Computed values

compound  symmetry  system  functional  remark  volume [Å³ per atom]  expt.
YNi2B2C (yttrium nickel borocarbide)  I4/mmm, tetragonal  -  DFT (PBE)  -  11  -
In2Au2O3S3  C2, monoclinic  -  SevenNet-0 (machine-learned potential)  -  19  -
FeRhNi2  R-3m, rhombohedral  -  DFT (PBEsol)  doubtful  12  -
CaAl2  I4/mmm, tetragonal  -  DFT (PBE)  -  22  CaAl2 (Fd-3m): volume = 21.49 Å³/atom (diffraction)
Mg2Zn5O7  R3m  at 12 GPa  PET-OMAD-S+D3(BJ) (machine-learned potential)  -  11  -
Pd3Pb2Se2  R-3m, rhombohedral  -  DFT (r2SCAN)  -  22  -
HfSiC2  P6_3mc, hexagonal  biaxially strained by -2.25% in the (0001) plane  DFT (PBEsol)  -  13  -
YRe2SiC  Cmcm  -2% biaxial strain in the (001) plane  DFT (PBE)  -  15  -
BiSbS2  P3m1, trigonal  -  PBE+D3(BJ)  -  26  -
Mo3AlC2 MAX phase  -  biaxially strained by +1.2% in the (0001) plane  DFT (PBEsol)  -  12  -
W4Se7Te  P3m1, trigonal  biaxially strained by -1% in the (0001) plane  GFN1-xTB (tight binding)  -  19  -
GaAlN2  P3m1, trigonal  biaxially strained by +1% in the (10-10) plane  DFT (LDA)  -  11  -
VTaSiN  R3m, rhombohedral  at a pressure of 1.5 GPa  PET-MAD-S 1.6 (machine-learned potential)  doubtful: it relaxed to a cell whose proportions differ from the given one's by over 8%  12  -
InAl2Sb3  P1, triclinic  uniaxial strain ∥ [001]: +1.5%  PET-OMAD-S (machine-learned potential)  -  31  -
Ga3AsSb2  I-4m2  +3% biaxial strain in the (001) plane  MACE-MPA-0 (machine-learned potential)  -  28  -
TaNb3P4  P1, triclinic  -  MACE-MPA-0 (machine-learned potential)  -  16  -
WMoO4  P-6m2, hexagonal  -  PBE+D3(BJ)  -  12  -
BaAl2ZrO6  I-42m, tetragonal  -  SevenNet-l3i5 (machine-learned potential)  -  11  -
LiF  Fm-3m  -  PBE+D3(BJ)  -  8  volume = 8.17 Å³/atom (diffraction)
Ca3BPO3  P6_3/mmc, hexagonal  -  DFT (PBE)  -  17  -
Ba2CuMoSe6  I4/m, tetragonal  -  DFT (PBEsol)  -  25  -
MoSSe  P-3m1, trigonal  -  PBE+D3(BJ)  -  18  -
Al2NP  R3m, rhombohedral  uniaxial strain ∥ [1-100]: +1%  DFT (r2SCAN)  -  15  -
HfNb3Si4  Pmmm, orthorhombic  at a pressure of 4 GPa  PET-MAD-S 1.6 (machine-learned potential)  -  16  -